Calculations on Ge3Si5 in P-43m with HSEsol yield a calculated smallest valence-to-conduction band gap at the same k-point of 0.991 eV.
Calculations on Li2NbPO6 in R3 (on the lattice of Li2NbSbO6) with PBE0@PBE yield a calculated smallest valence-to-conduction band gap at the same k-point of 5.128 eV.
Calculations on GeMg2O6Sn in Cc (under biaxial strain of +1% in the (100) plane) with DFT-HSE06 yield a calculated smallest valence-to-conduction band gap at the same k-point of 3.972 eV.
With PBE0@PBE, we obtain for CdF2 in P42/mnm (under biaxial strain of -1.2% in the (001) plane) a calculated smallest valence-to-conduction band gap at the same k-point of 5.655 eV. Measurements on unstrained CdF2 (Fm-3m) find a smallest direct gap of 8.7 eV.
With DFT-PBEsol, we obtain for Al3AsGa2P4 in Imm2 a calculated smallest valence-to-conduction band gap at the same k-point of 1.439 eV.
Calculations on an isolated sheet of Al2GaInSe3Te with PBE0@PBE yield a calculated smallest valence-to-conduction band gap at the same k-point of 3.309 eV.
Calculations on ClHg3O4P in P213 with revTPSS yield a calculated smallest valence-to-conduction band gap at the same k-point of 2.753 eV.
With DFT-HSE06, we obtain for rock-salt OZn a calculated smallest valence-to-conduction band gap at the same k-point of 3.860 eV. When OZn (P63mc) is measured, the band gap is 3.37 eV (powder, 10 K, photoluminescence).
Calculations on O2Sn in I4/m (+1.6% axial strain in the [001] direction) with HSE06@PBE yield a calculated smallest valence-to-conduction band gap at the same k-point of 3.261 eV. As measured, unstrained O2Sn (P42/mnm) has a band gap of 3.47 eV (298 K).
With DFT (LDA), we obtain for Mo3S4Se4W in Cm (+4.5% axial strain in the [001] direction) a calculated smallest valence-to-conduction band gap at the same k-point of 1.252 eV.
Calculations on AlGa2N3 in P3m1 (under biaxial strain of -1% in the (0001) plane) with HSE06@PBE yield a calculated smallest valence-to-conduction band gap at the same k-point of 3.742 eV. Experimentally, AlGa2N3 (alloy, P63mc) has a band gap of 4.09 eV (film, photoluminescence peak).
Calculations on MoAsF in R3m (+1.5% uniaxial strain along [1-100]) with DFT-HSE06 yield a calculated smallest valence-to-conduction band gap at the same k-point of 2.151 eV.
With HSE06@PBE, we obtain for BrCl2Na3 in I4/mmm (under biaxial strain of +1% in the (110) plane) a calculated smallest valence-to-conduction band gap at the same k-point of 5.821 eV.
Calculations on Ge2HfZrO6 in I4mm (at 6 GPa) with DFT-PBE yield a calculated smallest valence-to-conduction band gap at the same k-point of 2.198 eV.
Calculations on Cd2MgTe3 in P3m1 (under biaxial strain of +2% in the (0001) plane) with DFT-PBE yield a calculated smallest valence-to-conduction band gap at the same k-point of 0.983 eV.
With DFT-HSE06, we obtain for In4Se3S in P3m1 a calculated smallest valence-to-conduction band gap at the same k-point of 1.185 eV.